{"compound": "CSi7", "space_group": "Pmm2", "method": "GFN1-xTB (tight binding)", "modulus of rigidity (Hill average) [GPa]": 54.72, "Hill-averaged Young's modulus [GPa]": 139.2, "Hill-averaged Poisson ratio": 0.272, "hardness (Vickers, empirical estimate) [GPa]": 8.263, "longitudinal wave velocity of the polycrystalline aggregate [km/s]": 8.716, "transverse wave speed c_T in a polycrystalline solid [km/s]": 4.875}
{"compound": "Fe3Co3Pt2", "space_group": "Pmmm", "method": "EAM (force field)", "modulus of rigidity (Hill average) [GPa]": 41.59, "Hill-averaged Young's modulus [GPa]": 115.7, "Hill-averaged Poisson ratio": 0.391, "longitudinal wave velocity of the polycrystalline aggregate [km/s]": 4.251, "transverse wave speed c_T in a polycrystalline solid [km/s]": 1.799, "Debye temperature from elastic constants [K]": 265.5}
{"compound": "silica", "space_group": "C2221", "method": "PBE", "modulus of rigidity (Hill average) [GPa]": 27.88, "Hill-averaged Young's modulus [GPa]": 57.28, "Hill-averaged Poisson ratio": 0.028, "longitudinal wave velocity of the polycrystalline aggregate [km/s]": 5.204, "transverse wave speed c_T in a polycrystalline solid [km/s]": 3.627, "measured": "SiO2 (amorphous): Poisson's ratio = 0.17 (glass); SiO2 (amorphous, fused quartz): shear modulus = 31 GPa (293 K), longitudinal speed of sound = 5.968 km/s; SiO2 (amorphous, fused silica): Young's modulus = 73.1 GPa (298 K); SiO2 (amorphous, vitreous silica): transverse speed of sound = 3750 m/s, or 3.75 km/s (ultrasonics)"}
{"compound": "wurtzite cadmium selenide", "space_group": "P63mc", "method": "PET-OMAD-S+D3(BJ) (machine-learned potential)", "modulus of rigidity (Hill average) [GPa]": 12.94, "Hill-averaged Young's modulus [GPa]": 36.03, "elastic stiffness c11 [GPa]": 73.34, "elastic stiffness c12 [GPa]": 50.60, "elastic stiffness c13 [GPa]": 42.32, "elastic stiffness c33 [GPa]": 86.61, "measured": "shear modulus = 15.3 GPa, Young's modulus = 41 GPa (polycrystal, 298 K), C11 = 74.6 GPa, C12 = 45.2 GPa (hexagonal, point group 6mm, single crystal), C13 = 39.3 GPa (single crystal, 298 K), C33 = 83.6 GPa (hexagonal, single crystal, constant electric field)"}
{"compound": "lithium antimonide", "space_group": "Fm-3m", "system": "lattice fixed to that of Li3Bi", "method": "PBE", "modulus of rigidity (Hill average) [GPa]": 20.62, "Hill-averaged Young's modulus [GPa]": 48.18, "elastic stiffness c11 [GPa]": 34.51, "elastic stiffness c12 [GPa]": 19.08, "elastic stiffness c44 [GPa]": 38.81}
{"compound": "Al3Fe", "space_group": "Pm-3m", "method": "MACE-MPA-0 (machine-learned potential)", "modulus of rigidity (Hill average) [GPa]": 52.55, "Hill-averaged Young's modulus [GPa]": 138.7, "elastic stiffness c11 [GPa]": 182.5, "elastic stiffness c12 [GPa]": 100.8, "elastic stiffness c44 [GPa]": 62.19, "Hill-averaged Poisson ratio": 0.320, "measured": "Al3Fe (C2/m): Young's modulus = 136 GPa"}
{"compound": "Pb2SnTiO6", "space_group": "Amm2", "method": "SevenNet-l3i5 (machine-learned potential)", "modulus of rigidity (Hill average) [GPa]": 28.50, "Hill-averaged Young's modulus [GPa]": 74.16, "Hill-averaged Poisson ratio": 0.301, "longitudinal wave velocity of the polycrystalline aggregate [km/s]": 3.656, "transverse wave speed c_T in a polycrystalline solid [km/s]": 1.951, "Debye temperature from elastic constants [K]": 263.0}
{"compound": "ZnAl2Se4", "space_group": "Fd-3m", "method": "PBE", "modulus of rigidity (Hill average) [GPa]": 34.35, "Hill-averaged Young's modulus [GPa]": 88.02, "elastic stiffness c11 [GPa]": 92.75, "elastic stiffness c12 [GPa]": 54.29, "elastic stiffness c44 [GPa]": 50.62}
{"compound": "In5N2As3", "space_group": "C2", "method": "PET-OMat-S+D3(BJ) (machine-learned potential)", "modulus of rigidity (Hill average) [GPa]": 31.68, "Hill-averaged Young's modulus [GPa]": 83.14, "Hill-averaged Poisson ratio": 0.312, "hardness (Vickers, empirical estimate) [GPa]": 4.784, "longitudinal wave velocity of the polycrystalline aggregate [km/s]": 4.354, "transverse wave speed c_T in a polycrystalline solid [km/s]": 2.276}
{"compound": "Ba4Bi2O", "space_group": "I4/mmm", "method": "PET-OMat-S+D3(BJ) (machine-learned potential)", "modulus of rigidity (Hill average) [GPa]": 19.85, "Hill-averaged Young's modulus [GPa]": 49.94, "elastic stiffness c11 [GPa]": 67.55, "elastic stiffness c12 [GPa]": 20.14, "elastic stiffness c13 [GPa]": 19.64, "elastic stiffness c33 [GPa]": 56.84}
{"compound": "LaIrGe", "space_group": "I41md", "method": "SevenNet-l3i5 (machine-learned potential)", "modulus of rigidity (Hill average) [GPa]": 19.02, "Hill-averaged Young's modulus [GPa]": 53.79, "elastic stiffness c11 [GPa]": 126.5, "elastic stiffness c12 [GPa]": 82.66, "elastic stiffness c13 [GPa]": 93.10, "elastic stiffness c33 [GPa]": 158.6}
{"compound": "CdAl3", "space_group": "P-6m2", "method": "PET-MAD-S 1.6 (machine-learned potential)", "modulus of rigidity (Hill average) [GPa]": 20.64, "Hill-averaged Young's modulus [GPa]": 56.80, "elastic stiffness c11 [GPa]": 117.8, "elastic stiffness c12 [GPa]": 70.17, "elastic stiffness c13 [GPa]": 55.14, "elastic stiffness c33 [GPa]": 98.34}
{"compound": "Nb4AsP3", "space_group": "C2", "method": "SevenNet-0 (machine-learned potential)", "modulus of rigidity (Hill average) [GPa]": 62.17, "Hill-averaged Young's modulus [GPa]": 165.8}
{"compound": "TaNbN2", "space_group": "Pm", "method": "PET-OMat-S (machine-learned potential)", "modulus of rigidity (Hill average) [GPa]": 168.6, "Hill-averaged Young's modulus [GPa]": 424.2, "Hill-averaged Poisson ratio": 0.258, "longitudinal wave velocity of the polycrystalline aggregate [km/s]": 6.943, "transverse wave speed c_T in a polycrystalline solid [km/s]": 3.965, "Debye temperature from elastic constants [K]": 578.0}
{"compound": "hafnium oxysulfide", "space_group": "P213", "method": "MACE-MPA-0 (machine-learned potential)", "modulus of rigidity (Hill average) [GPa]": 60.12, "Hill-averaged Young's modulus [GPa]": 157.2, "elastic stiffness c11 [GPa]": 218.8, "elastic stiffness c12 [GPa]": 94.16, "elastic stiffness c44 [GPa]": 58.69, "Hill-averaged Poisson ratio": 0.307}
{"compound": "Li2NbTaO6", "space_group": "R-3", "method": "SevenNet-l3i5 (machine-learned potential)", "modulus of rigidity (Hill average) [GPa]": 85.07, "Hill-averaged Young's modulus [GPa]": 211.6, "elastic stiffness c11 [GPa]": 244.7, "elastic stiffness c12 [GPa]": 58.94, "elastic stiffness c13 [GPa]": 97.70, "elastic stiffness c33 [GPa]": 244.5}
{"compound": "HgZnSeTe", "space_group": "R3m", "method": "Stillinger-Weber (force field)", "modulus of rigidity (Hill average) [GPa]": 20.70, "Hill-averaged Young's modulus [GPa]": 54.99, "elastic stiffness c11 [GPa]": 79.59, "elastic stiffness c12 [GPa]": 38.74, "elastic stiffness c13 [GPa]": 38.34, "elastic stiffness c33 [GPa]": 92.08}
{"compound": "Cd6S4SeTe", "space_group": "P3m1", "method": "SevenNet-0 (machine-learned potential)", "modulus of rigidity (Hill average) [GPa]": 13.35, "Hill-averaged Young's modulus [GPa]": 36.50, "elastic stiffness c11 [GPa]": 63.79, "elastic stiffness c12 [GPa]": 37.96, "elastic stiffness c13 [GPa]": 33.86, "elastic stiffness c33 [GPa]": 72.95}
{"compound": "Ga3NP2", "space_group": "P3m1", "method": "r2SCAN+rVV10", "modulus of rigidity (Hill average) [GPa]": 59.30, "Hill-averaged Young's modulus [GPa]": 149.8, "elastic stiffness c11 [GPa]": 184.3, "elastic stiffness c12 [GPa]": 66.13, "elastic stiffness c13 [GPa]": 53.51, "elastic stiffness c33 [GPa]": 237.7}
{"compound": "Hg", "space_group": "R-3m", "method": "PET-MAD-S 1.6 (machine-learned potential)", "modulus of rigidity (Hill average) [GPa]": 3.50, "Hill-averaged Young's modulus [GPa]": 10.03, "elastic stiffness c11 [GPa]": 33.20, "elastic stiffness c12 [GPa]": 27.19, "elastic stiffness c13 [GPa]": 22.65, "elastic stiffness c33 [GPa]": 23.60, "measured": "Hg (solid, R-3m): Young's modulus = 27.4 GPa (83 K)"}
{"compound": "Pb5STe4", "space_group": "I4/mmm", "method": "PET-MAD-S 1.6 (machine-learned potential)", "modulus of rigidity (Hill average) [GPa]": 20.24, "Hill-averaged Young's modulus [GPa]": 51.89, "elastic stiffness c11 [GPa]": 66.52, "elastic stiffness c12 [GPa]": 44.75, "elastic stiffness c13 [GPa]": 7.41, "elastic stiffness c33 [GPa]": 104.4}
{"compound": "Ga3InSb4", "space_group": "P-43m", "method": "PBEsol", "remark": "doubtful", "modulus of rigidity (Hill average) [GPa]": 22.66, "Hill-averaged Young's modulus [GPa]": 58.85, "elastic stiffness c11 [GPa]": 71.18, "elastic stiffness c12 [GPa]": 37.42, "elastic stiffness c44 [GPa]": 27.60, "Hill-averaged Poisson ratio": 0.298}
{"compound": "beta-HgS", "space_group": "F-43m", "method": "PBE", "modulus of rigidity (Hill average) [GPa]": 15.51, "Hill-averaged Young's modulus [GPa]": 42.22, "elastic stiffness c11 [GPa]": 61.66, "elastic stiffness c12 [GPa]": 45.40, "elastic stiffness c44 [GPa]": 23.85, "Hill-averaged Poisson ratio": 0.361, "measured": "C11 = 81.3 GPa (β, 300 K), C12 = 62.2 GPa (cubic), C44 = 26.4 GPa (β, 300 K)"}
{"compound": "TaMoCo4Ni2", "space_group": "Amm2", "method": "PET-OMat-S (machine-learned potential)", "modulus of rigidity (Hill average) [GPa]": 109.8, "Hill-averaged Young's modulus [GPa]": 284.0, "Hill-averaged Poisson ratio": 0.293, "longitudinal wave velocity of the polycrystalline aggregate [km/s]": 5.822, "transverse wave speed c_T in a polycrystalline solid [km/s]": 3.152, "Debye temperature from elastic constants [K]": 459.6}
{"compound": "Hg2SSe", "space_group": "P-4m2", "system": "on the lattice of Cd2SSe", "method": "CHGNet 0.3.0 (machine-learned potential)", "modulus of rigidity (Hill average) [GPa]": 7.04, "Hill-averaged Young's modulus [GPa]": 20.23, "elastic stiffness c11 [GPa]": 56.12, "elastic stiffness c12 [GPa]": 48.67, "elastic stiffness c13 [GPa]": 51.47, "elastic stiffness c33 [GPa]": 62.19}
{"compound": "HgZn5O6", "space_group": "P3m1", "method": "SevenNet-0 (machine-learned potential)", "modulus of rigidity (Hill average) [GPa]": 28.98, "Hill-averaged Young's modulus [GPa]": 80.50, "elastic stiffness c11 [GPa]": 156.6, "elastic stiffness c12 [GPa]": 99.49, "elastic stiffness c13 [GPa]": 92.90, "elastic stiffness c33 [GPa]": 208.4}
{"compound": "wurtzite beryllium sulfide", "space_group": "P63mc", "method": "PET-MAD-S 1.6 (machine-learned potential)", "modulus of rigidity (Hill average) [GPa]": 64.28, "Hill-averaged Young's modulus [GPa]": 157.6, "elastic stiffness c11 [GPa]": 190.1, "elastic stiffness c12 [GPa]": 58.54, "elastic stiffness c13 [GPa]": 37.00, "elastic stiffness c33 [GPa]": 217.5}
{"compound": "Ti4PtAl7", "space_group": "Pmmm", "method": "PET-OMat-S (machine-learned potential)", "modulus of rigidity (Hill average) [GPa]": 66.10, "Hill-averaged Young's modulus [GPa]": 166.8, "Hill-averaged Poisson ratio": 0.262, "longitudinal wave velocity of the polycrystalline aggregate [km/s]": 6.373, "transverse wave speed c_T in a polycrystalline solid [km/s]": 3.618, "Debye temperature from elastic constants [K]": 477.6}
{"compound": "InSc3Al2N6", "space_group": "P3m1", "method": "PET-MAD-S 1.6 (machine-learned potential)", "modulus of rigidity (Hill average) [GPa]": 60.80, "Hill-averaged Young's modulus [GPa]": 161.8, "elastic stiffness c11 [GPa]": 248.8, "elastic stiffness c12 [GPa]": 115.3, "elastic stiffness c13 [GPa]": 123.0, "elastic stiffness c33 [GPa]": 218.6}
{"compound": "Al3BiAsSb", "space_group": "P3m1", "method": "LDA", "modulus of rigidity (Hill average) [GPa]": 31.96, "Hill-averaged Young's modulus [GPa]": 80.74, "elastic stiffness c11 [GPa]": 104.0, "elastic stiffness c12 [GPa]": 36.17, "elastic stiffness c13 [GPa]": 29.16, "elastic stiffness c33 [GPa]": 114.3}
{"compound": "Mg2CdZn3O6", "space_group": "P3m1", "method": "MACE-MPA-0 (machine-learned potential)", "modulus of rigidity (Hill average) [GPa]": 34.47, "Hill-averaged Young's modulus [GPa]": 93.90, "elastic stiffness c11 [GPa]": 162.8, "elastic stiffness c12 [GPa]": 91.25, "elastic stiffness c13 [GPa]": 84.45, "elastic stiffness c33 [GPa]": 176.1}
{"compound": "YScN2", "space_group": "I41/amd", "method": "PET-OMat-S (machine-learned potential)", "modulus of rigidity (Hill average) [GPa]": 127.5, "Hill-averaged Young's modulus [GPa]": 306.8, "elastic stiffness c11 [GPa]": 328.7, "elastic stiffness c12 [GPa]": 87.42, "elastic stiffness c13 [GPa]": 93.37, "elastic stiffness c33 [GPa]": 344.1}